r2SCAN meta-GGA run on La2Zr4Al3C3 (C2/m) finished: bulk modulus = 104 GPa
r2SCAN+rVV10 run on InGa3Te4 (R3m) finished: bulk modulus = 25 GPa
r2SCAN+U run on rhombohedral Y₃MoO₆ (No. 148) finished: bulk modulus = 159 GPa
r2SCAN+rVV10 run on BaCO3 (R3m) finished: bulk modulus = 47 GPa; vs observed: BaCO3 (Pnma): bulk modulus 48 GPa (powder, high-pressure X-ray diffraction)
r2SCAN meta-GGA run on orthorhombic Ga₄As₂O₉ (No. 66) finished: bulk modulus = 132 GPa
r2SCAN meta-GGA run on Zn4Be3Si3O13 (P-43n) finished: bulk modulus = 145 GPa
r2SCAN+rVV10 run on Ni2Mo3O8 (P63mc) finished: bulk modulus = 197 GPa
r2SCAN+U run on monoclinic Mg₃Ge₃V₂O₁₂ (No. 12) finished: bulk modulus = 176 GPa
r2SCAN+rVV10 run on orthorhombic ordered GeSe₀.₅S₀.₅ (No. 31) finished: bulk modulus = 30 GPa
r2SCAN meta-GGA run on trigonal Ni₃Ga₂Al (No. 164) finished: bulk modulus = 178 GPa
r2SCAN meta-GGA run on rhombohedral Mg₂InSbO₆ (No. 146) finished: bulk modulus = 167 GPa
r2SCAN meta-GGA run on trigonal NaSc₂Ti₄Nb₄N₁₁ (No. 164) finished: bulk modulus = 242 GPa
r2SCAN meta-GGA run on hexagonal CaNi₄₈Rh₁₅ (No. 187) finished: bulk modulus = 212 GPa
r2SCAN meta-GGA run on Cu5TeS2 (Cmc21) finished: bulk modulus = 72 GPa
r2SCAN meta-GGA run on Sc4Ti20N13 (C2/m) finished: bulk modulus = 201 GPa
r2SCAN meta-GGA run on orthorhombic HfH₂S (No. 59) finished: bulk modulus = 131 GPa